DFT results

[LDA] Tl₂O (space group No. 166): theoretical smallest direct gap = 0.552 eV
[HSE06] Co2Cu5Ni5 (space group C2/m), +1.5% biaxial strain in the (001) plane, other dimensions held: theoretical band gap = 0.00 eV
[r²SCAN] ScCuOTe (space group R-3m) (remark: doubtful: the gap is so narrow that the bands may be crossed or inverted): theoretical smallest direct gap = 0.404 eV
[TM] TlPbGeO₃F (space group No. 187), at 5 GPa: theoretical band gap = 1.75 eV
[r²SCAN] BaCaSbBr (space group No. 166): formation energy = -1.80 eV per atom
[PBEsol] FeMn₃Ni₃ (space group No. 160), +0.8% strain applied along the [0001] axis: volume = 10.3 Å³ per atom
[HSE06] Ir₂Ni (space group No. 63): formation energy = 0.10 eV per atom
[OFR2] ZnMn₂TiO₆ (space group No. 146): largest spin moment on one atom = 4.089 μB
[TPSS] IrPt₄Ni₃Si₄ (space group No. 6): density of states within about 0.4 eV of the Fermi level = 0.250 states/eV per atom
[MN15] CaLa₂O₄ (space group No. 227): theoretical smallest direct gap = 6.725 eV
[MACE-MPA-0 (machine-learned potential)] DyPdCu₃Au (space group No. 160): lowest optical phonon at the zone centre (negative if imaginary) = 59.20 cm⁻¹
[vdW-DF2] ScCuAl₄Ge₂ (space group No. 166), shear strain of +3.6% between the [0001] and [112̄0] directions: density of states within about 0.2 eV of the Fermi level = 0.212 states/eV per atom
[r²SCAN] TiGe (space group No. 198): density = 6.138 g/cm³, mean distance to the nearest neighbour = 2.633 Å, lattice constant a = 5.071 Å, mean distance from the Ti site to its 13 nearest neighbours = 2.901 Å; vs expt.: TiGe (orthorhombic, Pmm2): density = 5.86 g/cm³
[r²SCAN] Sr₂ZrNbO₆ (space group No. 12): formation energy = -3.31 eV per atom
[mBEEF] Ag₄Al₃ (space group No. 107) (remark: doubtful): density of states within about 0.2 eV of the Fermi level = 0.380 states/eV per atom
[SevenNet-l3i5 (machine-learned potential)] InGaO₃ (space group No. 15): volume = 12.8 Å³ per atom; vs expt.: InGaO3 (P63/mmc): volume = 11.42 Å³/atom (diffraction)